formula, space group, theory, elastic constant C33 [GPa], elastic constant C44 [GPa], elastic constant C66 [GPa], measured
pyrope garnet Mg3Al2Si3O12, -, vdW-DF3-opt2, 285, 86.8, 86.8, "C44 90 GPa (pyrope, garnet, single crystal, 298 K)"
xenotime terbium(III) phosphate, -, r2SCAN0, 400, 78.4, 16.5, -
CeRhIn5, P4/mmm, r2SCAN+rVV10, 138, 47.4, 41.4, "C33 141.4 GPa (tetragonal HoCoGa5 type, single crystal, 300 K, resonant ultrasound spectroscopy), C44 43.4 GPa (tetragonal HoCoGa5 type, single crystal, 300 K, resonant ultrasound spectroscopy), C66 41.8 GPa (tetragonal HoCoGa5 type, single crystal, 300 K, resonant ultrasound spectroscopy)"
monazite-type europium orthophosphate, -, PBE0, 182, 58.8, 55.3, -
C15 NbCr2, -, LAK, 220, 80.6, 80.6, -
hcp elemental erbium, -, GGA-PBEsol, 95.1, 30.0, 30.5, "C33 85.5 GPa (hcp, single crystal, 298 K), C44 27.4 GPa (single crystal)"
ferrous aluminate spinel, -, optB86b-vdW, 238, 106, 106, "C44 133.5 GPa (single crystal, MHz ultrasonics)"
antifluorite Mg2Sn, Fm-3m, LDA, 82.8, 35.9, 35.9, C44 36.6 GPa